{"compound": "Ni3(BO3)2 kotoite", "system": "transition: Néel", "method": "r2SCAN+U fit to orders, Monte Carlo", "T_N (fit to magnetic configurations) [K]": 25, "expt.": "Néel temperature 49 K (orthorhombic)"}
{"compound": "LiBO2", "space_group": "#29", "method": "r2SCAN meta-GGA", "magnetic moment [Bohr magnetons per atom]": 0.00}
{"compound": "Ba3Fe2RuO9", "space_group": "R3m", "method": "r2SCAN meta-GGA", "formation energy per atom [eV atom⁻¹]": -2.21}
{"compound": "MgFe2Cr3O8", "space_group": "#166", "method": "r2SCAN meta-GGA", "formation energy per atom [eV atom⁻¹]": -2.26}
{"compound": "CsAuCl4", "space_group": "C2/c", "method": "r2SCAN+rVV10", "density [g/cm^3]": 4.34, "E_coh per atom [eV atom⁻¹]": 2.85, "expt.": "density 4.118 g/cm³ (monoclinic)"}
{"compound": "Cr2Nb4O13", "space_group": "#12", "method": "r2SCAN+U", "density [g/cm^3]": 4.57, "energy above the lowest-energy combination of other phases [meV per atom]": 8}
{"compound": "Cs3LiPb4", "space_group": "P-4m2", "method": "DFT (PBE)", "magnetic moment [Bohr magnetons per atom]": 0.00}
{"compound": "KBrO3", "space_group": "#160", "method": "HSE06 hybrid DFT", "calculated band gap Eg [eV]": 5.20}
{"compound": "Na2CuFeO4", "space_group": "P21/m", "method": "r2SCAN meta-GGA", "largest atomic magnetic moment [Bohr magnetons]": 3.90, "saturation magnetic polarisation Js [T]": 0.00, "lowest energy among non-FM spin configurations, referenced to FM [meV per magnetic atom]": -16}
{"compound": "ZrNi2Be4", "space_group": "#136", "method": "r2SCAN meta-GGA", "density [g/cm^3]": 5.38, "E_coh per atom [eV atom⁻¹]": 4.62, "electronic density of states at the Fermi level N(EF) [per eV per atom]": 0.361}
{"compound": "Cs2Os2O9", "space_group": "Cm", "method": "r2SCAN meta-GGA", "calculated band gap Eg [eV]": 1.89}
{"compound": "CaN", "space_group": "#12", "method": "HSE06 hybrid DFT", "formation energy per atom [eV atom⁻¹]": -0.65}
{"compound": "Li7Ce2Co2", "space_group": "#65", "method": "r2SCAN meta-GGA", "magnetic moment [Bohr magnetons per atom]": 0.00}
{"compound": "CCTO (CaCu3Ti4O12)", "method": "r2SCAN meta-GGA", "density [g/cm^3]": 5.06, "energy above the lowest-energy combination of other phases [meV per atom]": 8, "E_coh per atom [eV atom⁻¹]": 5.91}
{"compound": "FeTiF8", "space_group": "#65", "method": "r2SCAN+U+rVV10", "formation energy per atom [eV atom⁻¹]": -2.80}
{"compound": "Mn2O3", "space_group": "#73", "method": "r2SCAN+U", "average volume per atom [Å³ per atom]": 10.6, "expt.": "Mn2O3 (Ia-3): volume 10.45 Å³/atom (diffraction)"}
{"compound": "ZrCl3", "space_group": "#167", "method": "r2SCAN+D4", "average volume per atom [Å³ per atom]": 25.2, "expt.": "ZrCl3 (C2/m): volume 40.84 Å³/atom (diffraction)"}
{"compound": "K2FeVO5", "space_group": "C2", "method": "r2SCAN+U", "calculated minimum direct band gap [eV]": 2.95}
{"compound": "C2N2S2", "space_group": "#5", "method": "r2SCAN+D4", "average volume per atom [Å³ per atom]": 19.4}
{"compound": "La2UN3", "space_group": "#71", "method": "r2SCAN meta-GGA", "shear modulus [GPa]": 72.4, "modulus of elasticity in tension [GPa]": 183}
{"compound": "tetragonal SrZrO3", "method": "DD-r2SCANH with spin-orbit coupling", "calculated band gap Eg [eV]": 6.22}
{"compound": "KYS2", "space_group": "#166", "method": "r2SCAN+rVV10", "magnetic moment [Bohr magnetons per atom]": 0.00}
{"compound": "IrTcF8", "space_group": "#15", "method": "r2SCAN meta-GGA", "largest atomic magnetic moment [Bohr magnetons]": 1.56, "saturation magnetic polarisation Js [T]": 0.00, "lowest energy among non-FM spin configurations, referenced to FM [meV per magnetic atom]": -15.1}
{"compound": "Cs2Se", "space_group": "#64", "method": "an optimally tuned hybrid with spin-orbit coupling", "calculated band gap Eg [eV]": 2.93}